Compound & Symmetry & Case & Theory & Average volume per atom [Å³/atom] & measured \\
\hline
TmNi3Ga2 & No. 191 & - & r2SCAN & 14.4 & - \\
Bi$_{2}$NiO$_{6}$ & P4$_{2}$/mnm, No. 136 & - & r2SCAN+U & 12.6 & - \\
Rb2PtCl2F4 & No. 139 & - & optB86b-vdW & 20.1 & - \\
Cd$_{3}$Zr$_{2}$O$_{7}$ & Cmc2$_{1}$, No. 36 & - & HSE06 & 13.0 & - \\
Zn$_{2}$SnGeAs$_{4}$ & I$\bar{4}$, No. 82 & - & r2SCAN & 23.9 & - \\
Ti4Rh3 & I4/mmm & - & r2SCAN-L & 15.1 & - \\
Pd$_{4}$Au$_{3}$ & Immm, No. 71 & - & r2SCAN & 16.0 & - \\
SrNi$_{5}$As$_{3}$ & Cmcm, No. 63 & - & r2SCAN & 14.9 & - \\
Er$_{3}$CuAl$_{3}$Si$_{2}$ & P$\bar{6}$2m, No. 189 & - & r2SCAN & 18.5 & - \\
Hf$_{4}$PdCu & P4/mmm, No. 123 & - & r2SCAN & 18.9 & - \\
CuAl$_{2}$AsSe$_{2}$ & I$\bar{4}$m2, No. 119 & - & r2SCAN+rVV10 & 21.8 & - \\
Bi$_{6}$Zn$_{2}$Ru$_{8}$O$_{27}$ & C2, No. 5 & - & r2SCAN & 12.5 & - \\
fcc Ca & Fm-3m & - & r2SCAN & 43.0 & volume = 43.34 Å³/atom (diffraction) \\
Ba$_{2}$Cu$_{2}$O$_{3}$ & C2/m, No. 12 & - & HSE06 & 21.3 & - \\
ullmannite-type IrSbSe & - & - & r2SCAN & 20.1 & - \\
HgIn2Te2 & P21/m & - & r2SCAN+rVV10 & 30.1 & - \\
Ca$_{4}$SbBr$_{5}$ & Cmmm, No. 65 & - & r2SCAN+rVV10 & 32.3 & - \\
CuNiV4O12 & C2 & - & r2SCAN+U & 13.0 & - \\
Ni$_{4}$Ta$_{2}$O$_{9}$ & P$\bar{3}$c1, No. 165 & - & r2SCAN+U & 10.6 & - \\
Sr$_{3}$Mg$_{2}$Sb$_{4}$ & C2/m, No. 12 & - & r2SCAN+rVV10 & 31.7 & - \\
Cd$_{4}$ZnO$_{5}$ & Cmc2$_{1}$, No. 36 & - & HSE06 & 15.3 & - \\
Ti$_{4}$CuO$_{2}$ & P2$_{1}$/m, No. 11 & ISPIN = 1 & r2SCAN & 12.2 & - \\
SrLu$_{2}$Se$_{4}$ & Pnma, No. 62 & - & r2SCAN+rVV10 & 26.4 & - \\
Sc$_{3}$Cu$_{4}$Si$_{4}$ & Immm, No. 71 & - & r2SCAN+rVV10 & 14.8 & - \\